First-principles data

chalcopyrite AgGaS₂ by HSE06 → volume 22 Å³/atom [experiment: volume = 21.15 Å³/atom (diffraction)]
CrMnReTa₄W (Pmm2), 3:3 superlattice by PET-OMat-S (machine-learned potential) → volume 16 Å³/atom
CaCu₂Ge₂LaSi₂ (Cm), 2:2 superlattice by PBEsol → volume 18 Å³/atom
Ba₂BiN₆Sc (P4/mmm), 1:1 superlattice by PBEsol → volume 16 Å³/atom
As₂CuNa₂Ni (P-6m2) by SevenNet-l3i5 (machine-learned potential) → volume 20 Å³/atom
Pt₃Rb₂S₄ (Fmmm) by PET-OMat-S (machine-learned potential) → volume 27 Å³/atom [experiment: volume = 25.59 Å³/atom (diffraction)]
Br₂Cs₂F₄Hf (C2/m) by PBEsol → volume 28 Å³/atom
defect chalcopyrite Ga₂HgS₄ (I-4) by PBEsol → volume 22 Å³/atom [experiment: volume = 22.21 Å³/atom (diffraction)]
Co₄Fe (I4/m) by MEAM (force field) → volume 11 Å³/atom
Ca2PdIrIn (Pmmm), 1 + 1 superlattice by PET-OMAD-S (machine-learned potential) → volume 22 Å³/atom
KO₃Ta (Pm-3m) by PET-OMAD-S+D3(BJ) (machine-learned potential) → volume 12 Å³/atom [experiment: volume = 12.69 Å³/atom (298 K, diffraction)]
F₂SSc₂Se (P2₁/m), 2:2 superlattice by PET-MAD-S 1.6 (machine-learned potential) → volume 15 Å³/atom